Calculated properties

Task: estimate the r2SCAN+rVV10 result for La9C56 (C2/m).
Answer: bulk modulus K 113 GPa

Q: What does r²SCAN give for CeTi14Sn4TcO40 (P1)?
A: The magnetic moment is 0.00 μB/atom.

Q: What does r²SCAN give for MoSnB (Cmcm)?
A: The E_form is -0.12 eV per atom.

Task: estimate the r2SCAN+U+rVV10 result for the Rb2TiF6(10-11) surface (P-3m1).
Answer: surface formation energy 0.30 J m⁻²

Task: estimate the r²SCAN result for TiFe3Co8Ge4 (Pm-3m).
Answer: magnetic moment 1.25 μB/atom

Q: What does HSE06 give for RhVO4 (I41md)?
A: The average volume per atom is 10.0 A^3/atom.

Q: What does PBEsol give for Nb2VO3 (P4/mmm)?
A: The E_form is -2.08 eV per atom.

Q: What does r²SCAN give for YPtAsO6 (P-31c)?
A: The volumetric mass density is 7.08 g/cc, the E_hull (compound itself excluded from the hull) is 51 meV atom⁻¹ and the E_coh is 5.21 eV per atom.

Task: estimate the r2SCAN+rVV10 result for LaAsS (P4mm).
Answer: magnetic moment 0.00 μB/atom

Q: What does r2SCAN+U give for ramsdellite TiO2?
A: The bulk modulus K is 91 GPa.
As measured, it has a bulk modulus of 309 GPa (quasi-hydrostatic compression in a laser-heated diamond anvil cell).

Task: estimate the r2SCAN+U result for Au4MoO5 (I-4).
Answer: average volume per atom 18.8 A^3/atom

Q: What does r2SCAN+rVV10 give for Ba5Hf4TaN10 (P4/n)?
A: The average volume per atom is 17.5 A^3/atom.

Q: What does r²SCAN give for K3HgInTeS3 (P21/c)?
A: The volumetric mass density is 3.87 g/cc, the E_hull (compound itself excluded from the hull) is 17 meV atom⁻¹ and the E_coh is 2.87 eV per atom.

Task: estimate the r²SCAN result for LiTi2Ta6Nb10C15S6 (P31m).
Answer: E_form -0.89 eV per atom

Q: What does r²SCAN give for the Si4O7S2(001) surface (C2) (remark: may be polar)?
A: The surface formation energy is 0.78 J m⁻².

Q: What does r2SCAN+rVV10 give for LuTe3 (P21)?
A: The average volume per atom is 33.4 A^3/atom.

Q: What does r²SCAN give for Zn3Rh2GeO8 (C2/m)?
A: The shear modulus G is 70 GPa and the Young's modulus E is 186 GPa.

Task: estimate the r²SCAN result for Y3O2 (P-3m1).
Answer: bulk modulus K 66 GPa

Task: estimate the r2SCAN+U+rVV10 result for the (100) surface of LiCuO2 (C2/m).
Answer: ionization potential (IP) 6.50 eV

Task: estimate the r2SCAN+U result for Ce8Pt2ZrO20 (P1).
Answer: volumetric mass density 7.77 g/cc and E_hull (compound itself excluded from the hull) 45 meV atom⁻¹

Task: estimate the r²SCAN result for SmRuGe (P4/nmm).
Answer: E_form -0.75 eV per atom

Q: What does r²SCAN give for TlAuS2 (P4/mbm)?
A: The magnetic moment is 0.00 μB/atom.

Task: estimate the r²SCAN result for the Hf2TiC2(010) surface (C2/m) (remark: on (010), O next to Hf, H to Hf and Ti).
Answer: r²SCAN co-adsorption energy of adjacent H2O fragments -3.38 eV

Task: estimate the HSE06 result for Rb4Nb4SbO6(B2O5)3(BO3) (P1).
Answer: computed E_g^dir 4.73 eV and computed band gap with SOC 4.68 eV

Q: What does HSE06 give for Sb2O4(SO4) (P-1)?
A: The computed E_g^dir is 3.88 eV, the computed band gap with SOC is 3.86 eV, the volumetric mass density is 4.65 g/cc and the E_hull (compound itself excluded from the hull) is -25 meV atom⁻¹.

Q: What does the study of doping limits (r2SCAN, against HSE06's band edges) give for Al5Si18C20PN4 (Pm)?
A: The E_C − E_F at the n-type doping limit is 0.09 eV, the p-type doping limit above the VBM is 1.74 eV and the lesser of the p-type doping limit above E_V and the n-type doping limit below E_C is 0.09 eV.

Task: estimate the the study of a defect (r2SCAN, against HSE06's band edges) result for the point defect F_{N} in ordered Ga0.5Al0.5N (R3m).
Answer: E_form (mid-gap Fermi level, growth conditions favoring the defect) 2.27 eV

Task: estimate the r²SCAN result for the (110) surface of Gd3SiON3H2 (Cmc21).
Answer: surface formation energy 0.89 J m⁻²

Task: estimate the r2SCAN+U result for the sarcopside-type Ni3(PO4)2(100) surface.
Answer: surface formation energy 0.60 J m⁻²

Q: What does a learned potential, on slabs that it relaxed and DFT didn't give for Ta4C3Sb2 (P-3m1)?
A: The Wulff-averaged surface energy from slabs optimized by a machine learning interatomic potential without DFT relaxation is 0.52 J m⁻², the relative area of the predominant {hkl} family on the equilibrium crystal shape (ECS), from MLIP-optimized slabs without DFT reoptimization is 80 %, the flatness of the Wulff polyhedron based on surface slabs relaxed only with a machine-learned force field is 7.52, the Wulff shape elongation (MLIP-relaxed slabs, no DFT relaxation) is 1 and the Wulff shape sphericity (MLIP-relaxed slabs, no DFT relaxation) is 0.50.

Q: What does HSE06 give for TiTa2C3 (Immm)?
A: The computed E_g is 0.00 eV.

Q: What does r²SCAN give for the (10-1) surface of NbCu2Au15In2 (C2/m)?
A: The surface formation energy is 0.96 J m⁻².